First-principles data

Formula, Symmetry, Case, Theory, Remark, Result, observed
BiCuSe2 (bismuth copper selenide), "P3m1, no. 156", -, r2SCAN+rVV10, -, enthalpy of formation -0.30 eV atom⁻¹, "BiCuSe2 (phase not stated): formation enthalpy -105.9 kJ/mol (298 K, EMF)"
RbCuCoF6 (rubidium copper cobalt fluoride), "Cc, no. 9", element: Co, r2SCAN+U+V (U and V by linear response), -, largest atomic magnetic moment from r²SCAN+U+V 3.12 μ_B, -
InGaO3 II, -, -, r²SCAN, -, G 83 GPa; elastic modulus 218 GPa, -
intermetallic GdPdPt, "Pnma, no. 62", -, r²SCAN, the magnetic order is undecided, largest atomic magnetic moment 7.03 μ_B; net magnetization 0.00 T; magnitude of the spin polarisation of the Fermi-level density of states 0.0 %; energy by which FM order is favored over the best competing order -2 meV per magnetic atom, -
MnNi3, I4/mmm, -, r²SCAN, -, largest atomic magnetic moment 3.51 μ_B; net magnetization 1.46 T; magnitude of the spin polarisation of the Fermi-level density of states 65 %, "MnNi3 (Pm-3m): ordered moment 3.5 μB (for Mn, roughly); MnNi3 (Cu3Au type, ordered, Pm-3m): saturation magnetisation 1.11 T (annealed near 400 C, low temperature, approximate)"
intermetallic ScPtAl2, "Cmcm, no. 63", -, r²SCAN, -, bulk modulus B_0 124 GPa, -
BaMgZnAs2 (barium magnesium zinc arsenide), "I-4m2, no. 119", -, r²SCAN, -, mean atomic volume 24.3 Å3/atom, -
LiCu3O2 (lithium copper oxide), "Ibam, no. 72", -, PBE, -, net magnetization 0.00 μB per atom, -
Pd2As (palladium arsenide), "Cmc21, no. 36", -, r²SCAN, -, theoretical band-gap energy 0.00 eV, "Pd2As (phase not stated): band gap 0 eV (a metal, no gap)"
Ni2MnSe3 (nickel manganese selenide), "P-6m2, no. 187", -, r2SCAN+rVV10, -, density ρ 6.66 g/cc; energy above the convex hull of competing phases 5 meV atom⁻¹; cohesive energy E_c 4.11 eV atom⁻¹, -
InHf2NbO8 (indium hafnium niobium oxide), "P2, no. 3", -, r2SCANh, -, theoretical minimum direct band gap 4.74 eV; energy above the convex hull of competing phases 50 meV atom⁻¹, -
Cu2MoSe4 (copper molybdenum selenide), "P-42m, no. 111", -, r2SCAN+rVV10, -, density ρ 5.40 g/cc; cohesive energy E_c 3.97 eV atom⁻¹, -
CsCrCl2F, "P3121, no. 152", -, r²SCAN, -, net magnetization 0.80 μB per atom, -
Li5Zn2P3 (lithium zinc phosphide), "P3m1, no. 156", -, LAK, -, net magnetization 0.00 μB per atom, -
KCuS (potassium copper sulfide), "P4/nmm, no. 129", -, r2SCAN+rVV10, -, enthalpy of formation -0.76 eV atom⁻¹, -
FeNiAl2, Fm-3m, -, PBE, -, largest atomic magnetic moment 0.81 μ_B; net magnetization 0.00 T; magnitude of the spin polarisation of the Fermi-level density of states 0.0 %; energy by which FM order is favored over the best competing order -17 meV per magnetic atom, -
Zn3MnSe4, P-43m, -, PBEsol+DMFT at 600 K, -, relative spectral weight of the magnetic ions at the poorer edge of that gap 0.0 %, -
AgVP2Se6, "P1, no. 1", -, r2SCAN+rVV10, -, net magnetization 0.20 μB per atom, AgVP2Se6 (C2): saturation moment per atom 0.15 μB (isothermal magnetization)
Na3LuI6 (sodium lutetium iodide), "C2, no. 5", -, HSE06, -, theoretical band-gap energy 4.42 eV, -
cesium calcium chloride, "Cmcm, no. 63", -, DD-RSH-CAM with spin-orbit coupling, -, theoretical band-gap energy 8.80 eV, -
MnVWO6 (manganese vanadium tungsten oxide), "P42nm, no. 102", -, r2SCAN+U, -, enthalpy of formation -2.27 eV atom⁻¹, -
Hf3TeSe2S3, "Cm, no. 8", -, r2SCAN+rVV10, -, net magnetization 0.00 μB per atom, -
CsKH2, R-3m, -, r2SCAN+rVV10, -, mean atomic volume 26.4 Å3/atom, -
PbCd2F6 (lead cadmium fluoride), "Immm, no. 71", -, PBE0, -, net magnetization 0.00 μB per atom, -
Na4PdSe2S, "Immm, no. 71", -, optB86b-vdW, -, net magnetization 0.00 μB per atom, -
NbSeCl3, P2/c, -, r2SCAN+rVV10, -, enthalpy of formation -1.40 eV atom⁻¹, -
NaMnFeF8 (sodium manganese iron fluoride), "Imm2, no. 44", -, PBE, -, net magnetization 0.18 μB per atom, -
Na2CrF4 (sodium chromium fluoride), "P21/c, no. 14", -, r²SCAN, the magnetic order is undecided, largest atomic magnetic moment 3.06 μ_B; net magnetization 0.53 T; energy by which FM order is favored over the best competing order 0.0 meV per magnetic atom, -
Ru2As (ruthenium arsenide), "Pnma, no. 62", -, r²SCAN, -, density ρ 11.02 g/cc; energy above the convex hull of competing phases 148 meV atom⁻¹; cohesive energy E_c 5.23 eV atom⁻¹; DOS at the Fermi level 0.60 per eV per atom, -
Cs2Mg(TeO3)2, P-3m1, -, DD-r2SCANH with spin-orbit coupling, -, "DD-r²SCANH direct–fundamental gap difference E_g,dir − E_g 0.23 eV", -
Li6Mn4O7 (lithium manganese oxide), "R3, no. 146", -, r²SCAN, -, mean atomic volume 10.5 Å3/atom, -
MnVO4, C2/c, -, r2SCAN+U+rVV10, -, largest atomic magnetic moment 3.32 μ_B; net magnetization 0.00 T; energy by which FM order is favored over the best competing order -2 meV per magnetic atom, -